Computed values

Formula & Space group & Case & Method & Remark & Result & expt. \\
\hline
HfSi$_{3}$O$_{8}$ & C2/m, monoclinic & - & DFT-PBE & - & lowest q = 0 optical phonon frequency ν$_{opt}$ (minus sign if imaginary) 51.12 1/cm; average high-frequency dielectric constant 3.971; n$_{∞}$ (orientational average) 1.993 & - \\
cubic strontium titanate & - & +1.5% biaxial strain parallel to (001) & DFT-PBE & - & total energy per atom referenced to zero strain 5.406 meV/atom; mean in-plane stress σ$_{∥}$ (positive = tensile) 4.845 GPa & - \\
hexagonal cadmium telluride & - & biaxially strained by -3% in the (0001) plane, cell otherwise fixed & DFT-PBE & without LO-TO splitting & ω$_{max}$(Γ) 147 1/cm & unstrained CdTe (F-43m): highest zone-centre phonon 141 cm⁻¹ (Raman scattering) \\
FeNi$_{3}$ & Fm$\bar{3}$m, cubic & - & DFT (r2SCAN) & - & net spin moment 1.2 Bohr magnetons per atom & Fe0.25Ni0.75 (Pm-3m): saturation moment per atom 1.22 μB (single crystal, 300 K, atomically ordered, volume magnetization) \\
Ga$_{3}$In$_{3}$P$_{5}$As & P3m1, trigonal & +3% shear deformation between [1$\bar{1}$00] and [0001] & PBE0@PBE & - & computed minimum direct band gap 1.383 eV & - \\
β-quartz germanium dioxide & - & - & DFT (LDA) & doubtful: it includes the strain energy of another functional's geometry & ΔE relative to P63/mmc -74.11 meV/atom & - \\
SnZrSSe$_{3}$ & - & isolated sheet & DFT-PBE & - & mean nearest-neighbor separation 2.630 Å; geometric thickness (center to center of the outermost atoms) 3.256 Å; lattice parameter a 3.776 Å; lattice parameter b 6.679 Å; mean distance between the zirconium site and the 6 closest atoms 2.699 Å & - \\
CoIr$_{2}$Ru$_{2}$ & R3m, rhombohedral & under uniaxial strain of +3% in the [0001] direction & BLYP & - & net spin moment 0.3 Bohr magnetons per atom & - \\
NiPt$_{2}$PdSi$_{2}$ & R$\bar{3}$m, rhombohedral & - & DFT (LDA) & - & mean atomic volume 15 Å3/atom & - \\
Ta4CoAl7 & Imm2 & - & MACE-MPA-0 (machine-learned potential) & - & formation energy -0.2 eV per atom & - \\
B$_{6}$N$_{5}$As & R32, rhombohedral & - & GFN1-xTB (tight binding) & - & mean atomic volume 10 Å3/atom & - \\
AgCuZn2 & P4/mmm & +1.5% uniaxial strain along [110] & DFT-PBEsol & - & mean density of states in a window of roughly ±0.2 eV centred on E$_{F}$ 0.241 states/eV per atom; mean Fermi velocity ⟨v$_{F}$⟩ 12.30 10⁵ m/s; total energy per atom referenced to zero strain 0.827 meV/atom; uniaxial stress (tension positive) 1.397 GPa & - \\